First-principles data

Task: estimate the r²SCAN and r²SCAN+rVV10 result for Sr<sub>5</sub>As<sub>3</sub>F in I4/mcm.
Answer: optical dielectric constant 7.43, ionic permittivity 16.5, real part of the refractive index 2.73, birefringence δ 0.108, below-bandgap Fresnel reflectance 0.215 and α<sub>e</sub> 41.4 Å³ per formula unit

Task: estimate the HSE result for gamma-silicon nitride in Fd-3m.
Answer: optical dielectric constant 4.85, real part of the refractive index 2.20, birefringence δ 0.000, below-bandgap Fresnel reflectance 0.141 and α<sub>e</sub> 7.75 Å³ per formula unit
As measured, Si3N4 (P63/m) has an electronic permittivity of 4. As measured, Si3N4 (phase not stated) has a refractive index of 2 (at 500 nm).

Task: estimate the r²SCAN result for YBi<sub>3</sub>O<sub>6</sub> in R-3.
Answer: optical dielectric constant 5.10, ionic permittivity 30.7, real part of the refractive index 2.26, birefringence δ 0.101, below-bandgap Fresnel reflectance 0.149 and α<sub>e</sub> 23.9 Å³ per formula unit

Q: What does HSE give for ferrous sulfite in Pnma?
A: The optical dielectric constant is 3.49, the real part of the refractive index is 1.87, the birefringence δ is 0.130, the below-bandgap Fresnel reflectance is 0.092 and the α<sub>e</sub> is 6.13 Å³ per formula unit.

Q: What does r²SCAN and r²SCAN+rVV10 give for AgGaTeS in Cc?
A: The optical dielectric constant is 8.08, the ionic permittivity is 2.76, the real part of the refractive index is 2.84, the birefringence δ is 0.086, the below-bandgap Fresnel reflectance is 0.230 and the α<sub>e</sub> is 17.0 Å³ per formula unit.

Q: What does HSE give for NaZnHP<sub>2</sub>O<sub>7</sub> in P-1?
A: The optical dielectric constant is 2.59, the real part of the refractive index is 1.61, the birefringence δ is 0.058, the below-bandgap Fresnel reflectance is 0.055 and the α<sub>e</sub> is 10.7 Å³ per formula unit.

Q: What does HSE give for Ba<sub>2</sub>Cu<sub>3</sub>F<sub>12</sub> in P-1?
A: The optical dielectric constant is 15.1, the real part of the refractive index is 3.89, the birefringence δ is 4.609, the below-bandgap Fresnel reflectance is 0.349 and the α<sub>e</sub> is 43.9 Å³ per formula unit.

Q: What does r²SCAN and r²SCAN+rVV10 give for Ruddlesden-Popper Rb<sub>3</sub>Cd<sub>2</sub>Cl<sub>7</sub>?
A: The optical dielectric constant is 2.82, the ionic permittivity is 6.67, the real part of the refractive index is 1.68, the birefringence δ is 0.017, the below-bandgap Fresnel reflectance is 0.064 and the α<sub>e</sub> is 31.8 Å³ per formula unit.

Q: What does r²SCAN give for Sr<sub>3</sub>ZnGe<sub>2</sub>O<sub>8</sub> in P-3m1 (remark: has imaginary modes)?
A: The optical dielectric constant is 3.45, the real part of the refractive index is 1.86, the birefringence δ is 0.064, the below-bandgap Fresnel reflectance is 0.090, the α<sub>e</sub> is 20.5 Å³ per formula unit and the highest polar LO phonon frequency is 926 cm-1.

Task: estimate the r²SCAN+U and HSE06 result for In7IrVO8 in F-43m.
Answer: optical dielectric constant 6.17, ionic permittivity 11.8, real part of the refractive index 2.48, birefringence δ 0.000, below-bandgap Fresnel reflectance 0.181 and α<sub>e</sub> 39.9 Å³ per formula unit

Q: What does HSE give for KAsSe2 in Cc?
A: The optical dielectric constant is 4.95, the real part of the refractive index is 2.23, the birefringence δ is 0.387, the below-bandgap Fresnel reflectance is 0.144 and the α<sub>e</sub> is 16.4 Å³ per formula unit.

Q: What does r²SCAN and r²SCAN+rVV10 give for Ge<sub>3</sub>Te<sub>2</sub>Se in Pmmn (remark: has imaginary modes)?
A: The optical dielectric constant is 60.8, the real part of the refractive index is 7.80, the birefringence δ is 1.328, the below-bandgap Fresnel reflectance is 0.597, the α<sub>e</sub> is 34.4 Å³ per formula unit and the highest polar LO phonon frequency is 179 cm-1.

Task: estimate the HSE result for Na2OsO4 in P-62m.
Answer: optical dielectric constant 3.94, real part of the refractive index 1.98, birefringence δ 0.466, below-bandgap Fresnel reflectance 0.109 and α<sub>e</sub> 9.71 Å³ per formula unit

Task: estimate the r²SCAN result for Rb<sub>2</sub>Ti(IO<sub>3</sub>)<sub>6</sub> in R-3.
Answer: optical dielectric constant 4.08, ionic permittivity 13.7, real part of the refractive index 2.02, birefringence δ 0.031, below-bandgap Fresnel reflectance 0.114 and α<sub>e</sub> 52.8 Å³ per formula unit

Q: What does HSE give for germanium monosulfide in P2<sub>1</sub>/m?
A: The optical dielectric constant is 12.1, the real part of the refractive index is 3.48, the birefringence δ is 1.368, the below-bandgap Fresnel reflectance is 0.307 and the α<sub>e</sub> is 8.11 Å³ per formula unit.
Experiment gives GeS (Pnma) an electronic permittivity of 14.8 (along c) and a refractive index of 3.267 (at 589 nm).

Task: estimate the r²SCAN result for Ba2MoO5 in I4mm.
Answer: optical dielectric constant 3.43, ionic permittivity 12.5, real part of the refractive index 1.85, birefringence δ 0.096, below-bandgap Fresnel reflectance 0.089 and α<sub>e</sub> 15.7 Å³ per formula unit

Q: What does r²SCAN and r²SCAN+rVV10 give for C16H10CdCl2N10S2 in P-1?
A: The optical dielectric constant is 2.97, the ionic permittivity is 1.15, the real part of the refractive index is 1.72, the birefringence δ is 0.338, the below-bandgap Fresnel reflectance is 0.071 and the α<sub>e</sub> is 48.2 Å³ per formula unit.

Q: What does r²SCAN give for CaAg<sub>2</sub>V<sub>4</sub>O<sub>12</sub> in P4/nbm?
A: The optical dielectric constant is 4.73, the ionic permittivity is 4.70, the real part of the refractive index is 2.17, the birefringence δ is 0.005, the below-bandgap Fresnel reflectance is 0.137 and the α<sub>e</sub> is 35.1 Å³ per formula unit.

Task: estimate the PBEsol+U result for double perovskite Ba2MnWO6 in Fm-3m.
Answer: optical dielectric constant 4.88, ionic permittivity 30.0, real part of the refractive index 2.21, birefringence δ 0.000, below-bandgap Fresnel reflectance 0.142 and α<sub>e</sub> 18.5 Å³ per formula unit

Task: estimate the r²SCAN and r²SCAN+rVV10 result for PbSbF7 in P-1.
Answer: optical dielectric constant 2.65, ionic permittivity 16.5, real part of the refractive index 1.63, birefringence δ 0.023, below-bandgap Fresnel reflectance 0.057 and α<sub>e</sub> 10.3 Å³ per formula unit

Task: estimate the HSE result for Na2Mn(SO4)2 in C2/c.
Answer: optical dielectric constant 2.44, real part of the refractive index 1.56, birefringence δ 0.015, below-bandgap Fresnel reflectance 0.048 and α<sub>e</sub> 12.3 Å³ per formula unit

Task: estimate the r²SCAN+U result for 2H-strontium nickelate (remark: has imaginary modes).
Answer: optical dielectric constant 5.62, real part of the refractive index 2.37, birefringence δ 0.694, below-bandgap Fresnel reflectance 0.165, α<sub>e</sub> 8.59 Å³ per formula unit and highest polar LO phonon frequency 683 cm-1

Q: What does r²SCAN give for Be<sub>2</sub>Sn<sub>2</sub>As<sub>3</sub>P in C2?
A: The optical dielectric constant is 11.0, the ionic permittivity is 1.86, the real part of the refractive index is 3.32, the birefringence δ is 0.124, the below-bandgap Fresnel reflectance is 0.289 and the α<sub>e</sub> is 31.8 Å³ per formula unit.

Q: What does HSE give for Ca<sub>2</sub>Si<sub>5</sub>N<sub>8</sub> in Cc?
A: The optical dielectric constant is 3.92, the real part of the refractive index is 1.98, the birefringence δ is 0.026, the below-bandgap Fresnel reflectance is 0.108 and the α<sub>e</sub> is 21.2 Å³ per formula unit.